According to r²SCAN, Pt<sub>2</sub>Sc<sub>3</sub>Mg (P4/mmm) (keeping the MgSc<sub>3</sub>Ni<sub>2</sub> lattice) has a computed energy gap of 0.00 eV.

According to evGW0@r²SCAN, orthorhombic AgCNS (Pnnm) has a computed energy gap of 4.05 eV. As measured, AgCNS (C2/c) has a band gap of 3.4 eV (powder, nanostructure, diffuse reflectance).

At the PBEsol level, Co<sub>4</sub>Y<sub>2</sub>SiGe (Amm2) (ferromagnetic (010) planes stacked antiferromagnetically) shows a computed energy gap of 0.00 eV.

At the r²SCAN level, CuRuW (I4mm) (under biaxial strain of +2% in the (110) plane) shows a computed energy gap of 0.00 eV.

According to PBEsol, Mg2GaAl2 (P2/m) has a computed energy gap of 0.00 eV.

At the HSE06 level, Zn<sub>2</sub>HgCdS<sub>4</sub> (I-42m) shows a computed energy gap of 2.03 eV.

At the PBEsol level, InAuSr<sub>2</sub> (Amm2) shows a computed energy gap of 0.00 eV.

According to HSE06, ZrMoWN3 (Imm2) has a computed energy gap of 0.00 eV.

According to HSE06, Sn<sub>2</sub>Cu<sub>4</sub>Sr (I4/mcm) has a computed energy gap of 0.00 eV.

At the HSE06 level, ZrNiSi3 (Cmmm) (at 3 GPa) shows a computed energy gap of 0.00 eV.

According to HSE06+D3(BJ), C14H10Sb4 (P-1) has a computed energy gap of 0.00 eV.

According to PBE0@PBE, InF3 (R-3c) (-0.75% biaxial strain in the (0001) plane) has a computed energy gap of 7.13 eV. When unstrained InF3 (R-3c) is measured, the band gap is 8.2 eV.

According to mBEEF, ZnHg<sub>2</sub>PbSe<sub>4</sub> (R3m) (keeping the PbHg<sub>2</sub>ZnS<sub>4</sub> lattice) has a computed energy gap of 0.79 eV.

At the HSE06 level, FeMn<sub>2</sub>Ca<sub>3</sub>O<sub>9</sub> (P3m1) shows a computed energy gap of 0.00 eV.

At the r²SCAN+rVV10 level, Pt<sub>4</sub>MnSc (F-43m) shows a computed energy gap of 0.00 eV.

According to HSE06+D3, CAsF₅N₂OS₂ (No. 14) has a computed energy gap of 4.08 eV.